DFT results

Q: What does PBE+D3(BJ) give for 1T-hafnium diselenide (P3̄m1, trigonal)?
A: The calculated VBM–CBM gap is 0.3 eV.
As measured, it has a band gap of 1.24 eV (300 K, transmittance and thermoreflectance).

Q: What does PBE+D3 give for SnGeO₄ (Cmmm, orthorhombic)?
A: The calculated VBM–CBM gap is 1.0 eV.

Task: estimate the HSE06@PBE result for a 2D sheet of PdPtCl₄ (Pc, monoclinic) (2-layer-thick film).
Answer: calculated VBM–CBM gap 2.4 eV

Task: estimate the HSE06 hybrid DFT result for a sheet of ZrSSe (P3m1) (4 layers).
Answer: calculated VBM–CBM gap 1.0 eV
As measured, ZrSSe (P-3m1) has a band gap of 1.46 eV (single crystal, n-type, approximate).

Q: What does HSE06 hybrid DFT give for a thin (112̄0)-oriented layer of AsP (~9 Å thick)?
A: The calculated VBM–CBM gap is 0.6 eV.

Q: What does DFT-LDA give for BSbO₄(100) surface (I4̄, tetragonal) (film 9.6 angstroms in thickness)?
A: The calculated VBM–CBM gap is 2.5 eV.

Q: What does PBE0@PBE give for the (111) surface of antifluorite Li2Se (Fm-3m) (6.9 Å film)?
A: The calculated VBM–CBM gap is 4.7 eV.

Q: What does DFT (PBE) give for alpha-quartz silica(0001) surface (film 9.1 angstroms in thickness)?
A: The calculated VBM–CBM gap is 3.7 eV.
Measurements on bulk SiO2 (quartz, P3121) find a band gap of 9.0 eV (approximate).

Q: What does HSE06+D3(BJ)-ATM give for Ba₄HgCdSn₂(101̄0) surface (R3̄m, rhombohedral) (film 5.2 angstroms in thickness)?
A: The calculated VBM–CBM gap is 0.0 eV.

Q: What does HSE06 hybrid DFT give for the (001) surface of HfTiO4 (P2/c) (7.7 Å film)?
A: The calculated VBM–CBM gap is 3.8 eV.
As measured, HfTiO4 (orthorhombic, Pbcn) has an optical gap of 3.42 eV (film, as deposited, indirect allowed transition, XPS Hf:Ti 0.48:0.52, optical absorption).

Q: What does DFT (PBE) give for MgLaTl (P6̄2m, hexagonal)?
A: The calculated VBM–CBM gap is 0.0 eV.

Task: estimate the HSEsol result for chalcopyrite copper gallium sulfide(110) surface (film 7.6 angstroms in thickness).
Answer: calculated VBM–CBM gap 2.5 eV
In experiments on bulk CuGaS2 (I-42d), the band gap is 2.33 eV.

Q: What does DFT (PBEsol) give for WMo₂ (Cmcm, orthorhombic)?
A: The calculated VBM–CBM gap is 0.0 eV.

Task: estimate the PBE+D3 result for zinc-blende GaP (F-43m).
Answer: calculated VBM–CBM gap 1.6 eV
In the lab, it shows a band gap of 2.26 eV (approximate).

Task: estimate the PBE0@PBE result for the (11-20) surface of MgZnO2 (R-3m) (4.6 Å film).
Answer: calculated VBM–CBM gap 2.6 eV
Experimentally, MgZnO2 (alloy, P63mc) has a band gap of 4.5 eV (film).

Task: estimate the HSE06@PBE result for SrPbF₄(112̄0) surface (R3̄m, rhombohedral) (film 6.2 angstroms in thickness).
Answer: calculated VBM–CBM gap 5.8 eV